rVV10 predicts that C4H5NO4Se (P-1) has a bulk modulus of 13 GPa.
SevenNet-0 (machine-learned potential) predicts that K2CdSn (Cmcm, orthorhombic) has a bulk modulus of 13 GPa.
DFT (r2SCAN) predicts that Ti2Fe2Rh2AlGa (P-4m2, tetragonal) has a bulk modulus of 215 GPa.
PET-OMat-S+D3(BJ) (machine-learned potential) predicts that CIP (Pmmn, orthorhombic) has a bulk modulus of 7 GPa.
PET-OMat-S (machine-learned potential) gives HfPt3Si4 (Pm, monoclinic) a bulk modulus of 151 GPa.
PET-OMat-S (machine-learned potential) gives Pd4In3Sn3 (P3m1, trigonal) a bulk modulus of 77 GPa.
DFT (PBEsol) gives CaB6 (Pm-3m, cubic) (with the lattice vectors of BaB6) a bulk modulus of 113 GPa. Experimentally, unstrained CaB6 (Pm-3m) has a bulk modulus of 170 GPa (powder, synchrotron XRD in a diamond anvil cell at room temperature).
DFT (r2SCAN) gives Al4GeSb2Se (I-42m, tetragonal) (with the lattice vectors of Ga4GeSb2Se) a bulk modulus of 60 GPa.
PET-OMAD-S (machine-learned potential) gives Ti2RuSi2 (P4/mbm, tetragonal) a bulk modulus of 167 GPa.
PET-OMat-S (machine-learned potential) gives TiCo6Al6 (Immm, orthorhombic) a bulk modulus of 141 GPa.
DFT (PBEsol) gives half-Heusler YNiSb a bulk modulus of 102 GPa.
DFT (PBEsol) predicts that CrFe5Al2 (I4/mmm, tetragonal) has a bulk modulus of 222 GPa.
MACE-MPA-0 (machine-learned potential) predicts that Mn6Bi2P (P-62m, hexagonal) has a bulk modulus of 77 GPa.
MACE-MPA-0 (machine-learned potential) predicts that CoAg2Cu3Sn6 (P3m1, trigonal) has a bulk modulus of 66 GPa.
DFT (r2SCAN) gives Ag6Si (P4/mmm, tetragonal) a bulk modulus of 98 GPa.
PET-OMat-S (machine-learned potential) predicts that Li2FeGeSe4 (Pmn21) has a bulk modulus of 34 GPa.
DFT (r2SCAN) predicts that LaInS2 (R-3m) has a bulk modulus of 42 GPa.
DFT (PBEsol) predicts that SnHgS2 (P-3m1, trigonal) has a bulk modulus of 24 GPa.
DFT (PBEsol) gives Zr5Cu3 (P4/mmm, tetragonal) a bulk modulus of 120 GPa.
PET-MAD-S 1.6 (machine-learned potential) gives Ta2AlC MAX phase a bulk modulus of 156 GPa. When it is measured, the bulk modulus is 251 GPa (by compression in a diamond-anvil cell).
DFT (r2SCAN) gives Ti5C4O (R-3m, rhombohedral) a bulk modulus of 248 GPa.
PET-OMat-S (machine-learned potential) predicts that Ta2SnTe4 (Imm2, orthorhombic) has a bulk modulus of 35 GPa.
DFT (LDA) gives PbGeBr4 (C2/m, monoclinic) a bulk modulus of 22 GPa.
PET-OMat-S (machine-learned potential) predicts that Sn5S2SeTe2 (C2/m, monoclinic) has a bulk modulus of 45 GPa.